DFT results

At the DFT (PBE) level, cubic MgTb4Co (F-43m) shows an average volume per atom of 26.1 A^3/atom.
According to PBE+U, monoclinic Bi3Fe2CoO9 (C2/m) has an average volume per atom of 12.6 A^3/atom.
At the DFT (PBE) level, cubic BaSrZr2O6 (Fm-3m) (pressurized to 8 GPa) shows an average volume per atom of 14.1 A^3/atom.
Measurements on unstrained RbScO2 (P63/mmc) find a volume of 14.63 Å³/atom (diffraction). According to r2SCAN meta-GGA, RbScO2 (P63/mmc) (-4.5% biaxial strain in the (0001) plane) has an average volume per atom of 13.5 A^3/atom.
According to revPBE, In2AlGaO6 (R3) (-2% biaxial strain in the (0001) plane) has an average volume per atom of 11.0 A^3/atom.
At the DFT (PBE) level, orthorhombic GaSn (Imm2) shows an average volume per atom of 23.9 A^3/atom.
According to PET-OMat-S (machine-learned potential), orthorhombic Cd2ZnSeTe2 (Imm2) has an average volume per atom of 31.8 A^3/atom.
At the rev-vdW-DF2 level, rhombohedral GeSb2Se2Te2 (R3m) shows an average volume per atom of 28.5 A^3/atom.
According to DFT (PBE), Sr2PtSeO6 (I4/m) has an average volume per atom of 13.0 A^3/atom.
In the lab, SrZrO3 (Pnma) at ambient pressure shows a volume of 13.79 Å³/atom (diffraction). According to rigid-ion Morse (force field), cubic strontium zirconate (geometry optimized under 5 GPa from a Pmmm cell) has an average volume per atom of 14.0 A^3/atom.
According to DFT-LDA, monoclinic Mo4SSe6Te (Pm) (uniaxially strained by +3% along [010]) has an average volume per atom of 20.2 A^3/atom.
Experiment gives LaTaO4 (Cmc21) a volume of 13.61 Å³/atom (diffraction). At the DFT-LDA level, tetragonal LaTaO4 (lanthanum tantalate) (P-4m2) shows an average volume per atom of 12.0 A^3/atom.
At the PET-OMat-S (machine-learned potential) level, orthorhombic MnFe3Co2Ni2 (Fmmm) (ε_biax = +1% in the (001) plane) shows an average volume per atom of 11.8 A^3/atom.
According to rev-vdW-DF2, tetragonal GeSnO2 (P4/nmm) has an average volume per atom of 16.2 A^3/atom.
According to DFT-LDA, monoclinic Sb4Se3Te3 (Pm) has an average volume per atom of 29.4 A^3/atom.
According to PET-OMat-S (machine-learned potential), orthorhombic MnCdB4H16 (Cmm2) has an average volume per atom of 9.3 A^3/atom.